First-principles data

Q: What does DFT-HSE06 give for ordered ZnS0.5Se0.5 in P3m1?
A: The computed bandgap energy is 2.4 eV.

Q: What does PET-OMat-S (machine-learned potential) give for TaWRu2Co2 in Imm2?
A: The lowest zone-center optical phonon frequency (negative if imaginary) is -99.45 cm^-1.

Q: What does DFT-r2SCAN give for ferrite (iron)?
A: The compression modulus is 185 GPa.
Experiment gives Fe (Im-3m) a bulk modulus of 160 GPa (bcc).

Task: estimate the WC result for NbRuS4 in P21/c (at 5 GPa).
Answer: electronic DOS in a window of about ±0.4 eV centered on the Fermi energy 0.553 states/eV per atom

Task: estimate the SevenNet-0 (machine-learned potential) result for W3MoGeSi7 in I4mm (+3% biaxial strain in the (110) plane, other dimensions held).
Answer: strain energy 34.68 meV per atom and average of the two in-plane principal stresses (tension taken as positive) 12.29 GPa

Task: estimate the RPBE result for Ga4Al4P3As5 in Pm (+1.6% uniaxial strain along [010]).
Answer: computed bandgap energy 1.1 eV

Task: estimate the PW91 result for InAlPAs in Pmm2 (+1.5% biaxial strain in the (001) plane).
Answer: strain energy 3.068 meV per atom and average of the two in-plane principal stresses (tension taken as positive) 1.385 GPa

Q: What does revTPSS give for diamond cubic Si in Fd-3m?
A: The volume is 20 A^3/atom.
In experiments on it, the volume is 20.02 Å³/atom (298 K, diffraction).

Q: What does r²SCAN+rVV10 give for ZnHfH6 in R-3m (at 20 GPa)?
A: The electronic DOS in a window of about ±0.2 eV centered on the Fermi energy is 0.033 states/eV per atom.

Task: estimate the DFT-r2SCAN result for CoB2O4F in P32.
Answer: magnetic moment 0.2 μB per atom

Task: estimate the DFT-PBE result for HfTa2ZrSi4 in Pmm2 (-1% biaxial strain in the (001) plane) (remark: doubtful).
Answer: strain energy 2.561 meV per atom

Task: estimate the vdW-DF-cx result for SbVS4 in P3m1 (-3% biaxial strain in the (0001) plane, other dimensions held).
Answer: magnetic moment 0.2 μB per atom